formula & space group & case & theory & result & expt. \\
\hline
α-tantalum metal & - & - & r2SCAN & cell volume per atom 18.0 Å³/atom & volume = 18.06 Å³/atom (diffraction) \\
wurtzite indium(III) nitride & - & - & AM05 & cell volume per atom 15.5 Å³/atom & volume = 15.39 Å³/atom (diffraction) \\
titanium & P6/mmm, No. 191 & -0.5% uniaxial strain along [1-100] & LDA & mean density of states in a window of roughly ±0.2 eV centred on E$_{F}$ 0.977 states/eV per atom; mean carrier speed at the Fermi energy 2.462 10⁵ m/s; E(ε) − E(0) 0.269 meV per atom; uniaxial stress (tension positive) -0.759 GPa & - \\
beta-brass (ZnCu) & - & at 12 GPa & PBEsol & a 2.839 angstrom; D$_{calc}$ 9.354 g cm⁻³; avg. NN distance r$_{NN}$ 2.459 angstrom; shortest Zn nearest-neighbour distance 2.459 angstrom; longest Zn–neighbour distance in the first coordination sphere 2.459 angstrom; dilatation ΔV/V -7.066 % & ZnCu (zhanghengite, Pm-3m) at ambient pressure: density = 8.32 g/cm³ (calculated from X-ray cell); ZnCu (β' (β-brass), CsCl type, Pm-3m) at ambient pressure: a = 2.95 Å (298 K) \\
AlCuRhTi & P4mm, No. 99 & - & PBEsol & lowest q = 0 optical phonon frequency ν$_{opt}$ (minus sign if imaginary) 130.3 cm^-1 & - \\
MoHfSi & P3m1, No. 156 & - & LDA & formation enthalpy -0.14 eV atom⁻¹ & - \\
half-Heusler TaCoSn & F-43m & - & PBEsol & cell volume per atom 17.0 Å³/atom & - \\
face-centered cubic barium metal & - & - & PBEsol & a 6.158 angstrom; D$_{calc}$ 3.906 g cm⁻³; avg. NN distance r$_{NN}$ 4.355 angstrom & Ba (bcc, Im-3m): density = 3.6 g/cm³ \\